Ti2PBi (space group P63/mmc) by LDA => atomic volume 17.8 Å³ per atom
Pd5Hg (space group No. 123) by r²SCAN => ρ 12.77 g/cc, average nearest-neighbor distance 2.755 angstrom, lattice parameter along the a axis 2.933 angstrom, lattice constant c 11.08 angstrom, average distance from the Hg site to its 12 nearest neighbors 2.884 angstrom
calcium orthogermanate (space group No. 40) by rigid-ion Morse (force field) => Hill shear modulus 32.45 GPa, Young's modulus (Voigt–Reuss–Hill average) 85.30 GPa, polycrystalline Poisson's ratio ν (Hill average) 0.314, isotropic aggregate VP 5.633 km s⁻¹, polycrystalline shear wave velocity 2.931 km s⁻¹, Debye temperature ΘD from the average sound velocity 409.0 K
ZrCo5 (space group Cmmm) by r²SCAN (remark: doubtful) => frequency of the lowest Γ-point optical mode (negative values denote imaginary frequencies) 124.0 cm^-1
Pd7PbSb2 (space group Fmmm) by PBEsol (remark: doubtful: it relaxed to a cell whose proportions differ from the given one's by over 8%) => frequency of the lowest Γ-point optical mode (negative values denote imaginary frequencies) 60.35 cm^-1, power reflection coefficient at 589 nm 60.58 %, index of refraction n for 589 nm light 2.413, absorption index k at 589 nm 3.583, index of refraction n for 193 nm light 1.328, absorption index k at 193 nm 1.728
CsVSe2 (space group No. 15), spins antiparallel between neighbouring (010) planes by HSE06 => net magnetic moment μ 0.00 Bohr magnetons per atom
Mo4CrW5Co2 (space group No. 12), with the lattice vectors of Mo4Mn5CrCo2 by r²SCAN => DOS near EF (about ±0.4 eV) 0.839 states/eV per atom, Hill shear modulus 190.1 GPa, Young's modulus (Voigt–Reuss–Hill average) 516.2 GPa, polycrystalline Poisson's ratio ν (Hill average) 0.358, isotropic aggregate VP 7.136 km s⁻¹, polycrystalline shear wave velocity 3.360 km s⁻¹
LiSbS2 (space group No. 62), P = 3 GPa by HSE06 => theoretical band gap 2.44 eV
NiCoAl4 (space group No. 156) by PET-OMat-S (machine-learned potential) => frequency of the lowest Γ-point optical mode (negative values denote imaginary frequencies) 74.93 cm^-1
Cr2OTeBr2 (space group Pmmn), at 1 GPa by r²SCAN => DOS near EF (about ±0.4 eV) 0.416 states/eV per atom, spin polarization near the Fermi level 83.65 %, largest atomic spin magnetic moment 3.270 μB
21R-silicon carbide (space group No. 160), -1% axial strain in the [1-100] direction by Tersoff (force field) => atomic volume 10.3 Å³ per atom; vs expt.: unstrained SiC (P3m1): volume = 10.34 Å³/atom (diffraction)
SrV2O5 (space group No. 59) by TASK => largest atomic spin magnetic moment 1.083 μB
CaPdPO6 (space group No. 149) by HSE06 (remark: doubtful: the average over energy may be far from the value at the Fermi level itself, and can even change the other way) => DOS near EF (about ±0.2 eV) 0.425 states/eV per atom
Sr2Ca2Sb2S (space group I4/mmm), +2.25% shear strain between [001] and [110] by MS-PBEl => me* 0.29 m_0
Hf4Ta4Ti7Mn (space group No. 215) by SevenNet-l3i5 (machine-learned potential) (remark: without LO-TO splitting) => highest-frequency Γ mode without LO–TO splitting 174 cm^-1
Sc4Ag2AuAl (space group No. 166) by SevenNet-0 (machine-learned potential) => atomic volume 19.9 Å³ per atom
L10 iron palladium (space group No. 123) by PBEsol => atomic volume 13.2 Å³ per atom
PdSi2 (space group No. 225) by r²SCAN => ρ 5.625 g/cc, average nearest-neighbor distance 2.498 angstrom, lattice parameter along the a axis 5.769 angstrom, shortest interatomic distance involving Pd 2.498 angstrom
Ti2PtS6 (space group No. 164) by r²SCAN+D3(BJ) => ρ 4.659 g/cc, average nearest-neighbor distance 2.409 angstrom, lattice parameter along the a axis 3.456 angstrom, lattice constant c 16.64 angstrom, average distance from the Ti site to its 6 nearest neighbors 2.429 angstrom
PdRh3Ni4As2P2 (space group No. 1) by PBEsol => E_form -0.55 eV atom⁻¹
C6H5BrN2 (space group P-1) by HSE06+D3 => lattice parameter along the a axis 6.482 angstrom, unit-cell parameter b 7.751 angstrom, lattice constant c 8.178 angstrom, ρ 1.755 g/cc, average nearest-neighbor distance 1.182 angstrom, shortest Br–neighbor distance in the first coordination shell 2.077 angstrom
beta-beryllium oxide, (100) biaxial strain, ε = +3% by HSE06 => me* 0.55 m_0
C18H10Cl2N2O4 (space group P21/c) by r²SCAN+D3(BJ) (remark: doubtful: two programs disagree under rVV10) => unit-cell parameter b 3.753 angstrom
MoIrNi (space group No. 11) by PBEsol (remark: without LO-TO splitting) => highest-frequency Γ mode without LO–TO splitting 264 cm^-1
Zr3Nb2C4 (space group No. 12) by r²SCAN => ρ 6.842 g/cc, average nearest-neighbor distance 2.227 angstrom, lattice parameter along the a axis 10.96 angstrom, unit-cell parameter b 3.293 angstrom, lattice constant c 8.047 angstrom, lattice angle β of the conventional cell 122.0 °
MgTi2O4 (space group No. 63) by PBEsol => atomic volume 9.6 Å³ per atom
gallium(III) telluride (space group No. 169) by PBEsol => hole effective mass mh* harmonically averaged over directions 0.272 m_0; vs expt.: Ga2Te3 (α, cubic, F-43m): hole mass = 0.23 m_e
orthorhombic yttrium chromite, -0.8% axial strain in the [100] direction by PBEsol (remark: not the ground state) => net magnetic moment μ 0.60 Bohr magnetons per atom
AuLi2S2 (space group No. 139) by SOGGA => DOS near EF (about ±0.2 eV) 0.361 states/eV per atom
BaBi2O4 (space group No. 166) by MACE-MPA-0+D3(BJ) (machine-learned potential) => elastic stiffness coefficient c44 9.50 GPa, polycrystalline Poisson's ratio ν (Hill average) 0.393
ZrAu2Al (space group P63/mmc), -1.6% biaxial strain in the (0001) plane by r²SCAN => lattice parameter along the a axis 4.351 angstrom, lattice constant c 8.888 angstrom, ρ 11.67 g/cc, average nearest-neighbor distance 2.699 angstrom, shortest Zr–neighbor distance in the first coordination shell 2.885 angstrom, d_max from Zr to its first coordination shell 3.026 angstrom
C6H11AuCl2S3 (space group No. 19), +2% axial strain in the [001] direction by r²SCAN+D3(BJ) => atomic volume 12.2 Å³ per atom; vs expt.: unstrained C6H11AuCl2S3 (P212121): volume = 12.47 Å³/atom (173 K, diffraction)